Simulation summary

We ran DFT-PBEsol on ilmenite-type magnesium metagermanate [R3̄, No. 148] and found that its unit cell dimension a is 4.962 Å, its c lattice constant is 13.76 Å, its ρ is 4.923 g/cc, its mean nearest-neighbour distance is 1.902 Å and its minimum nearest-neighbour distance is 1.872 Å. Experimentally, MgGeO3 (R-3) has a = 4.94, c = 13.76 Å (hexagonal, single crystal) and a density of 4.97 g/cm³ (ilmenite). We ran PBE+D3(BJ) on SnZnSe₂ [R3m, No. 160] and found that its unit cell dimension a is 3.982 Å, its c lattice constant is 23.45 Å, its ρ is 5.292 g/cc, its mean nearest-neighbour distance is 2.563 Å and its mean spacing of neighbouring layers is 7.816 Å. We ran PBE+D3(BJ) on Mo₄S₃Se₃Te₂ [Pm, No. 6] and found that its unit cell dimension a is 5.670 Å, its lattice constant b is 3.277 Å and its c lattice constant is 12.78 Å. We ran PBE+D3(BJ) on a Zn_Sb center in BiSbSeTe₂ [R3m, No. 160] (1 in 7) and found that its unit cell dimension a is 4.211 Å, its c lattice constant is 29.31 Å, its average distance from the dopant site to its 6 nearest neighbors is 2.837 Å and its volumetric strain based on volume per atom is -1.751 %. We ran DFT-r2SCAN on Ga₂NP [P3m1, No. 156] and found that its unit cell dimension a is 3.514 Å, its c lattice constant is 5.835 Å, its ρ is 4.908 g/cc, its mean nearest-neighbour distance is 2.067 Å and its minimum nearest-neighbour distance is 1.957 Å. When TiPb2S6 [P-3m1] is calculated with PBE+D3(BJ), the unit cell dimension a is 3.682 Å and the c lattice constant is 16.83 Å. When InGa₂P₃ [Cm, No. 8] is calculated with DFT-r2SCAN, the unit cell dimension a is 20.54 Å, the lattice constant b is 3.947 Å, the c lattice constant is 6.870 Å, the ρ is 4.386 g/cc, the mean nearest-neighbour distance is 2.386 Å and the lattice angle β of the conventional cell is 109.3 °. We ran DFT-PBEsol on a Si_As center (site 1 of 2) in Ga₂Al₂As₃Sb [C2, No. 5] (1 in 12) and found that its unit cell dimension a is 12.99 Å, its lattice constant b is 5.766 Å, its c lattice constant is 5.767 Å, its average distance from the dopant site to its 4 nearest neighbors is 2.422 Å and its volumetric strain based on volume per atom is -0.131 %. When a P_S center (site 2 of 6) in CdZn₅S₆ [P3m1, No. 156] (1 in 18) is calculated with DFT-r2SCAN, the unit cell dimension a is 3.844 Å, the c lattice constant is 19.16 Å, the average distance from the dopant site to its 4 nearest neighbors is 2.355 Å and the volumetric strain based on volume per atom is -0.081 %. We ran r2SCAN+D3(BJ) on Hf substituting for Bi in demicheleite-(I) (BiSI) [Pnma] (1 in 8) and found that its unit cell dimension a is 8.579 Å, its lattice constant b is 4.167 Å, its c lattice constant is 10.59 Å, its average distance from the dopant site to its 3 nearest neighbors is 2.428 Å and its volumetric strain based on volume per atom is 1.475 %. We ran DFT-PBEsol on a Ge_Si center in B27 titanium monosilicide (1 in 16) and found that its unit cell dimension a is 6.468 Å, its lattice constant b is 3.625 Å, its c lattice constant is 4.971 Å, its average distance from the dopant site to its 9 nearest neighbors is 2.589 Å and its volumetric strain based on volume per atom is 0.464 %. We ran DFT-PBEsol on Cl substituting for Se in In2Fe2CSe [P4mm] (1 in 4) and found that its unit cell dimension a is 3.571 Å, its c lattice constant is 8.124 Å, its average distance from the dopant site to its 4 nearest neighbors is 2.226 Å and its volumetric strain based on volume per atom is -0.254 %. We ran r2SCAN+D3(BJ) on a P_Se center (site 2 of 3) in SnSSe [P3m1, No. 156] (1 in 12) and found that its unit cell dimension a is 3.727 Å, its c lattice constant is 18.41 Å, its average distance from the dopant site to its 3 nearest neighbors is 2.605 Å and its volumetric strain based on volume per atom is -0.401 %. We ran rev-vdW-DF2 on In substituting for Pt in 1T-PtSe2 [P-3m1] (1 in 9) and found that its unit cell dimension a is 3.796 Å, its c lattice constant is 5.137 Å, its average distance from the dopant site to its 6 nearest neighbors is 2.702 Å and its volumetric strain based on volume per atom is 3.627 %. We ran DFT (LDA) on Mg3Hf3Tl2 [Amm2] and found that its unit cell dimension a is 4.910 Å, its lattice constant b is 6.319 Å and its c lattice constant is 10.63 Å. We ran DFT-PBEsol on an Al_Mg center (site 2 of 3) in Mg₆ZnS₇ [R3̄m, No. 166] (5.56% Al) and found that its unit cell dimension a is 3.649 Å, its c lattice constant is 62.37 Å, its average distance from the dopant site to its 6 nearest neighbors is 2.492 Å and its volumetric strain based on volume per atom is -0.095 %. When a (110) film of In (about 10 Å thick) is calculated with DFT-PBEsol, the unit cell dimension a is 3.705 Å, the lattice constant b is 5.240 Å, the mean nearest-neighbour distance is 3.186 Å and the thickness d from the bottommost to the topmost atom is 7.805 Å. We ran DFT-PBE on a Co_Ru center in marcasite ruthenium diphosphide (12.5% Co) and found that its unit cell dimension a is 5.114 Å, its lattice constant b is 5.887 Å, its c lattice constant is 2.892 Å, its average distance from the dopant site to its 6 nearest neighbors is 2.309 Å and its volumetric strain based on volume per atom is -1.232 %. We ran DFT-PBEsol on Al substituting for Si in willemite-II Si3N4 [I-43d] (4.17% Al) and found that its unit cell dimension a is 6.471 Å, its average distance from the dopant site to its 4 nearest neighbors is 1.855 Å and its volumetric strain based on volume per atom is 0.748 %. When Hf substituting for Ce in CeCuZnP2 [P3m1] (16.7% Hf) is calculated with DFT-PBE, the unit cell dimension a is 3.993 Å, the c lattice constant is 6.605 Å, the average distance from the dopant site to its 12 nearest neighbors is 3.037 Å and the volumetric strain based on volume per atom is -2.308 %. We ran DFT-r2SCAN on rhombohedral bismuth iron oxide and found that its unit cell dimension a is 5.578 Å and its c lattice constant is 13.87 Å. Experiment gives it a = 5.572, c = 13.853 Å (295 K, X-ray powder diffraction). When Sn2S3Se [P3m1] (under +1% of biaxial strain in the (0001) plane) is calculated with PBE+D3(BJ), the unit cell dimension a is 3.746 Å and the c lattice constant is 11.64 Å. When Si₈C₇Ge [Pm, No. 6] is calculated with DFT-PBE, the unit cell dimension a is 7.657 Å, the lattice constant b is 3.151 Å and the c lattice constant is 7.666 Å. We ran DFT-PBE on WTi₃O₈ [Cmmm, No. 65] and found that its unit cell dimension a is 6.596 Å, its lattice constant b is 6.719 Å and its c lattice constant is 5.912 Å. We ran DFT-PBE on Lu₂GaAlO₆ [R3, No. 146] and found that its unit cell dimension a is 5.328 Å, its c lattice constant is 13.49 Å, its ρ is 8.152 g/cc and its mean nearest-neighbour distance is 1.984 Å. We ran DFT-PBE on Mg₃FeB₈ [Cmmm, No. 65] and found that its unit cell dimension a is 6.744 Å, its lattice constant b is 10.50 Å and its c lattice constant is 3.030 Å. We ran DFT-PBEsol on InGaO₃ [R3c, No. 161] and found that its unit cell dimension a is 5.258 Å, its c lattice constant is 13.79 Å, its ρ is 7.021 g/cc, its mean nearest-neighbour distance is 1.978 Å and its minimum nearest-neighbour distance is 1.946 Å. We ran DFT-PBE on ZrTi2N3 [Immm] and found that its unit cell dimension a is 3.092 Å, its lattice constant b is 4.397 Å, its c lattice constant is 9.287 Å, its ρ is 6.023 g/cc, its mean nearest-neighbour distance is 2.143 Å and its minimum nearest-neighbour distance is 2.115 Å. We ran DFT-r2SCAN on a Si_As center in LiAsSe₂ [C2/m, No. 12] (1 in 8) and found that its unit cell dimension a is 7.873 Å, its lattice constant b is 7.808 Å, its c lattice constant is 5.774 Å, its average distance from the dopant site to its 3 nearest neighbors is 2.357 Å and its volumetric strain based on volume per atom is -1.599 %. We ran DFT-PBEsol on Mg3SSeTe [Imm2] and found that its unit cell dimension a is 4.274 Å, its lattice constant b is 4.278 Å, its c lattice constant is 17.73 Å, its ρ is 3.192 g/cc, its mean nearest-neighbour distance is 2.559 Å and its minimum nearest-neighbour distance is 2.482 Å. We ran DFT-PBEsol on a Sn_Ga center in CuAu-type In₀.₅Ga₀.₅P (1 in 8) and found that its unit cell dimension a is 4.028 Å, its c lattice constant is 5.714 Å, its average distance from the dopant site to its 4 nearest neighbors is 2.578 Å and its volumetric strain based on volume per atom is 2.384 %. We ran DFT-PBE on GaAl₂Sb₃ [P3m1, No. 156] and found that its unit cell dimension a is 4.404 Å, its c lattice constant is 10.78 Å, its ρ is 4.485 g/cc, its mean nearest-neighbour distance is 2.695 Å and its minimum nearest-neighbour distance is 2.692 Å.